Calculated properties

The (0001) facet of yttrium platinum silicide Y2Pt6Si in R-3m (17.3-Å-thick slab) was studied in mBEEF, where its electron work function equals 5.01 eV.
The (10-10) surface of TaV2 in P63/mmc (8.7 Å film) was studied in BEEF-vdW, where its electron work function equals 4.35 eV.
Sn substituting for Sb (site 2 of 5) in BiSb5S2Te7 in P1 (1 in 10) was studied in rev-vdW-DF2, where its substitution energy equals -0.23 eV.
Within DFT-PBEsol, the titanium zinc carbide Ti3ZnC2 in P6_3/mmc is found to have a density of electronic states g(E) within roughly 0.4 eV on either side of the Fermi level of 0.517 states/eV per atom.
the strontium zirconium oxide Sr6ZrO8 in Fm-3m was studied in DFT (LDA) (remark: doubtful: it includes the strain energy of another functional's geometry), where its E_f equals -3.26 eV atom⁻¹.
Within HSE12s, the (10-11) surface of Mo2Al in P-3m1 (6.6 Å film) is found to have a density of electronic states g(E) within roughly 0.2 eV on either side of the Fermi level of 0.407 states/eV per atom.
Within WC, selenium incorporated on the oxygen sublattice (Se_O) in powellite (CaMoO4) (sublattice concentration 1/16) is found to have a computed largest eigenvalue gap in the neighborhood of the Fermi level of 2.148 eV and a computed ε(lowest unoccupied) − ε(highest occupied) of 2.148 eV. In experiments on undoped CaMoO4 (tetragonal scheelite, I41/a), the band gap is 4.5 eV (single crystal, optical absorption).
Within hybrid DFT (HSE06), a (11-20) film of Ta4SnC2P (≈8-Å-thick layer with the outermost Sn substituted by Ge, indices in the ordered crystal's lattice basis) is found to have a density of electronic states g(E) within roughly 0.2 eV on either side of the Fermi level of 0.381 states/eV per atom.
The (001) facet of ordered PbS0.5Se0.5 in P4/nmm (12.3-Å-thick slab) was studied in TASK, where its computed band gap equals 2.11 eV. Experiment gives bulk PbS0.5Se0.5 (alloy, Fm-3m) a band gap of 0.33 eV (300 K).
Within r2SCAN+rVV10, the (101) facet of Hf-Co-Pd compound Hf5Co4Pd in P4/mmm (9.2-Å-thick slab) is found to have a density of electronic states g(E) within roughly 0.2 eV on either side of the Fermi level of 0.619 states/eV per atom, a spin polarization around the Fermi energy of 37.70 % and a max. atomic spin moment m_s of 1.525 μ_B.
A neutral tantalum-on-molybdenum antisite (Ta_Mo) (site 2 of 2) in ordered TaMoS3.5Te0.5 in P3m1 (vs. pure elements, 36 atoms/cell) was studied in MACE-MPA-0 (machine-learned potential) (remark: doubtful: it includes the strain energy of another functional's geometry), where its E_form equals -0.54 eV.
A neutral molybdenum-on-selenium antisite (Mo_Se) (site 2 of 4) in ordered TaW0.5Mo0.5Se4 in P-6m2 (periodic cell with 36 atoms) was studied in r2SCAN+rVV10, where its mean outward displacement of first-shell atoms from the defect site equals -0.285 Å and its largest displacement of a host atom equals 0.303 Å.
Within DFT-PBEsol, Y8ON5 in Cmmm (remark: doubtful: it relaxed to a cell whose proportions differ from the given one's by over 8%) is found to have an E_f of -1.76 eV atom⁻¹.
The (001) facet of cesium palladium hydride Cs2PdH2 in Pnnm (10.8-Å-thick slab) was studied in optB88-vdW (remark: doubtful: it includes the strain energy of another functional's geometry), where its specific surface energy equals 0.29 J/m2.
NbIr2 in I41/amd was studied in N12 (remark: doubtful: it includes the strain energy of another functional's geometry), where its E_f equals -0.58 eV atom⁻¹.
Within DFT (LDA), the (110) facet of Ni-Au compound NiAu4 in I4/m (13.4-Å-thick slab) (remark: doubtful: it includes the strain energy of another functional's geometry) is found to have a specific surface energy of 1.55 J/m2.
A neutral hafnium vacancy (V_Hf) in HfZrCS in R3m (periodic cell with 28 atoms) was studied in DFT (r2SCAN), where its density of electronic states g(E) within roughly 0.4 eV on either side of the Fermi level equals 0.321 states/eV per atom.
Within DFT-PBEsol, SrCaAuZn in Amm2 is found to have a lowest zone-center optical phonon frequency (negative if imaginary) of 79.72 cm-1.
the lithium iron oxide LiFeO3 in R-3 was studied in M08-SO, where its computed largest eigenvalue gap in the neighborhood of the Fermi level equals 4.828 eV, its computed ε(lowest unoccupied) − ε(highest occupied) equals 4.828 eV and its max. atomic spin moment m_s equals 3.351 μ_B.
The (11-20) facet of titanium gallium carbide Ti6GaC in R-3 (3.9-Å-thick slab) was studied in hybrid DFT (HSE06), where its computed band gap equals 0.00 eV.
The (100) facet of LaRhNiSnAs in P4/nmm (12.8-Å-thick slab) was studied in DFT (r2SCAN), where its density of electronic states g(E) within roughly 0.2 eV on either side of the Fermi level equals 0.648 states/eV per atom.
Within HISS, the francium ruthenium fluoride FrRuF6 in R-3m is found to have a net spin moment of 0.38 μB per atom.
A (0001) film of Rh2Co (about 13 Å thick ({111} on the underlying cubic axes)) was studied in hybrid DFT (HSE06), where its net spin moment equals 1.40 μB per atom.
Within hybrid DFT (HSE06), the erbium palladium silicide ErPd2Si2 in I4/mmm is found to have a net spin moment of 0.60 μB per atom. Experiment gives it a saturation moment per atom of 1.52 μB (single crystal, in a saturating field, along c, 1.8 K, vibrating-sample magnetometry at 120 kOe along the easy c axis).